DFT results

Formula  Space group  Case  observed  Theory  Remark  Highest Γ-point phonon frequency [cm^-1]
Pt2Co3  R-3m  on the lattice of Pt2Cu3  -  r2SCAN  without LO-TO splitting  259
Sn2Si3C3  #6  biaxially strained by -0.5% in the (100) plane  -  PET-MAD-S 1.6 (machine-learned potential)  without LO-TO splitting  1073
Mg4SSe3  #221  -1.6% [110] uniaxial strain  -  PBEsol  without LO-TO splitting  254
CsKTe  #166  -  -  r2SCAN  without LO-TO splitting  115
La2GaSn  #38  -  -  PBEsol  without LO-TO splitting  172
NiCuAl  #74  in the TiCuAl lattice  -  PBEsol  without LO-TO splitting  506
Ga4AlP5  #160  -  -  r2SCAN  without LO-TO splitting  459
K2ScO6Cl  Fm-3m  -  -  MACE-MPA-0 (machine-learned potential)  without LO-TO splitting  555
Ba2GeO4  #139  -  -  r2SCAN  without LO-TO splitting  536
Ta2NiIrPt2Zn2  C222  +1.6% biaxial strain in the (001) plane  -  HSE06  without LO-TO splitting  230
SrMg2PtCd  I4mm  -  -  PET-OMat-S (machine-learned potential)  without LO-TO splitting  253
AgTi4  #139  in the AgAl4 lattice  -  PET-OMat-S (machine-learned potential)  without LO-TO splitting  274
BaCa2PBi  P4mm  -  -  r2SCAN  without LO-TO splitting  316
TiZrW2Si2  #107  -  -  r2SCAN  without LO-TO splitting  394
ilmenite-type MgSiO3  -  -  highest zone-centre phonon 802 cm⁻¹ (powder, 293 K, Raman spectroscopy)  PBEsol  without LO-TO splitting  776
Ca3WO6  P21/c  +0.75% shear strain between [100] and [010]  unstrained Ca3WO6 (P21/c): highest zone-centre phonon 810 cm⁻¹ (polycrystal, Raman)  r2SCAN  without LO-TO splitting  813
diamond (C)  -  -1.5% [110] uniaxial strain  unstrained C (diamond, Fd-3m): highest zone-centre phonon 1332 cm⁻¹ (single crystal, T2g, Raman)  r2SCAN  without LO-TO splitting  1362
Ba2As  #139  biaxially strained by -1.5% in the (100) plane  -  MACE-MPA-0 (machine-learned potential)  without LO-TO splitting  126
MnCu4In  #216  +3% [110] uniaxial strain  -  PET-OMat-S (machine-learned potential)  without LO-TO splitting  314
MgAg6Al  #123  -  -  PET-MAD-S 1.6 (machine-learned potential)  without LO-TO splitting  213
MgZr3  #187  -  -  HSE06  without LO-TO splitting  229
CuZnAs  #186  biaxially strained by +0.8% in the (11-20) plane  -  PET-MAD-S 1.6 (machine-learned potential)  without LO-TO splitting  232
Ti4As5  #87  -  -  PET-OMat-S (machine-learned potential)  without LO-TO splitting  280
LuTaSe4  P2/c  -  -  r2SCAN  without LO-TO splitting  267
RuGe  #221  -  -  PET-OMat-S (machine-learned potential)  without LO-TO splitting  157
V3Ni2  I4/mmm  +2% uniaxial strain along [001], other dimensions held  -  r2SCAN  without LO-TO splitting  292
Hf4PtZn  #65  -  -  HSE06  without LO-TO splitting  180
Rb3YBr6  R-3  -  -  PBEsol  without LO-TO splitting  187
MgSnO3  #11  biaxially strained by +1.5% in the (001) plane  -  rVV10  without LO-TO splitting  697
Be2Ge2P3Sb  C2  -  -  PBEsol  without LO-TO splitting  600
Nb2Pb  #139  -  -  vdW-DF3-opt1  without LO-TO splitting  204
Ta5W  C2/m  -  -  PBEsol  without LO-TO splitting  174